## Al1 B4 Nb1 (Pmmm, no. 47), +2.4% biaxial strain in the (100) plane, other dimensions held
DFT-LDA results
DOS within ~0.2 eV of E_F: 0.236 states/eV per atom

## hexagonal close-packed zinc, +2.25% biaxial strain in the (11-20) plane
DFT-LDA results
DOS within ~0.2 eV of E_F: 0.195 states/eV per atom
mean magnitude of the group velocity on the Fermi surface: 13.81 10⁵ m/s
half-trace of the in-plane stress tensor (compression negative): 4.315 GPa

## YBaCuFeO5 (P4mm), -1.2% biaxial strain in the (001) plane
DFT (PBEsol) results
DOS within ~0.2 eV of E_F: 0.256 states/eV per atom
spin polarization near the Fermi level: -23.18 %
largest atomic spin magnetic moment: 3.440 μB
ΔE vs. the undeformed cell: 4.250 meV atom⁻¹
half-trace of the in-plane stress tensor (compression negative): -4.340 GPa

## Lu1 Mo2 V1 (P2/m, no. 10), on the lattice of ScVMo2
WC results
DOS within ~0.2 eV of E_F: 0.973 states/eV per atom
mean magnitude of the group velocity on the Fermi surface: 4.002 10⁵ m/s

## B4 Cr3 Ga1 (Pmmm, no. 47), +2.4% biaxial strain in the (001) plane
revTPSS results
DOS within ~0.2 eV of E_F: 0.554 states/eV per atom
ΔE vs. the undeformed cell: 16.16 meV atom⁻¹
half-trace of the in-plane stress tensor (compression negative): 12.39 GPa

## Ag1 F6 Mn1 Rb2 (Fm3̄m, no. 225), +1.6% uniaxial strain along [111], other dimensions held
DFT (PBEsol) results
DOS within ~0.2 eV of E_F: 0.221 states/eV per atom
spin polarization near the Fermi level: 100 %
largest atomic spin magnetic moment: 3.334 μB
ΔE vs. the undeformed cell: 0.850 meV atom⁻¹
σ_uniaxial (tensile > 0): 1.152 GPa

## Mo1 N2 Nb1 (Pmm2, no. 25), on the lattice of WMoN2
DFT-LDA results
DOS within ~0.2 eV of E_F: 0.382 states/eV per atom

## Au3 Ni3 Sn2 (R3̄m, no. 166)
DFT (PBE) results
DOS within ~0.2 eV of E_F: 0.503 states/eV per atom

## Ag1 Ge1 Tm1 (P6̄2m, no. 189), -4.5% biaxial strain in the (0001) plane
DFT-LDA results
DOS within ~0.2 eV of E_F: 3.825 states/eV per atom
spin polarization near the Fermi level: -88.32 %
largest atomic spin magnetic moment: 1.358 μB
ΔE vs. the undeformed cell: 37.04 meV atom⁻¹
half-trace of the in-plane stress tensor (compression negative): -7.430 GPa
observed: unstrained Ag1 Ge1 Tm1 (hexagonal distorted kagome, P-62m): ordered moment 6.3 μB (single crystal, for Tm, 2 K, single-crystal neutron diffraction refinement)

## Ag1 Cu2 Sb1 (F4̄3m, no. 216)
SCAN results
DOS within ~0.2 eV of E_F: 0.287 states/eV per atom
mean magnitude of the group velocity on the Fermi surface: 6.277 10⁵ m/s

## TaNb4N5 (P-6m2), -2.4% biaxial strain in the (11-20) plane
DFT (PBEsol) results
DOS within ~0.2 eV of E_F: 0.099 states/eV per atom
ΔE vs. the undeformed cell: 30.30 meV atom⁻¹
half-trace of the in-plane stress tensor (compression negative): -19.16 GPa

## Cr1 Cu4 Fe1 Ge2 (R3̄m, no. 166)
DFT (PBEsol) results
DOS within ~0.2 eV of E_F: 0.666 states/eV per atom
spin polarization near the Fermi level: -31.06 %
largest atomic spin magnetic moment: 3.266 μB

## Ga1 Ni5 Zn4 (P4/m, no. 83)
DFT-LDA results
DOS within ~0.2 eV of E_F: 0.534 states/eV per atom

## Ag2 Al1 As1 Pt2 (P4mm, no. 99), -0.5% biaxial strain in the (100) plane
revPBE results
DOS within ~0.2 eV of E_F: 0.543 states/eV per atom

## PtNiGe2 (P21/m)
PW91 results
DOS within ~0.2 eV of E_F: 0.381 states/eV per atom

## Fe2 Mn1 Ni4 Pd1 (Pmmm, no. 47)
DFT (PBEsol) results
remark: not the ground state
DOS within ~0.2 eV of E_F: 0.890 states/eV per atom
spin polarization near the Fermi level: -58.70 %
largest atomic spin magnetic moment: 3.204 μB